DFT results

crystal & symmetry & case & theory & volume [Å³/atom] & experimental value \\
\hline
CaLa2Ru & R-3m & - & DFT (r2SCAN) & 36 & - \\
BaMnWO6 & P312 & - & CHGNet 0.3.0 (machine-learned potential) & 15 & - \\
Au$_{3}$P$_{2}$ & P$\bar{4}$m2 & - & hybrid DFT (HSE06) & 18 & - \\
Al$_{4}$AsS$_{3}$ & I4/mmm & +1.2% uniaxial strain along [001] & hybrid DFT (HSE06) & 17 & - \\
RbNaPdC2 & P3m1 & - & PET-OMAD-S (machine-learned potential) & 23 & - \\
In$_{2}$Te & Cmcm & +2% biaxial strain in the (100) plane & hybrid DFT (HSE06) & 32 & - \\
MgCd3Sn2O8 & R-3m & - & PET-OMat-S+D3(BJ) (machine-learned potential) & 14 & - \\
Pb$_{3}$Zn$_{2}$S$_{2}$Se$_{3}$ & R3m & - & PET-OMat-S (machine-learned potential) & 26 & - \\
NbO & Pm$\bar{3}$m & +0.5% uniaxial strain along [111] & OFR2 & 12 & unstrained NbO (Pm-3m): volume 12.44 Å³/atom (diffraction) \\
monoclinic Al4GaInP2As4 & Cm, No. 8 & +1% biaxial strain in the (100) plane & DFT-PBEsol & 23 & - \\
alpha-V$_{2}$O$_{5}$ & - & - & DFT (r2SCAN) & 13 & volume 12.91 Å³/atom (diffraction) \\
TaMo$_{5}$ & P2/m & +1% uniaxial strain along [100] & DFT (r2SCAN) & 16 & - \\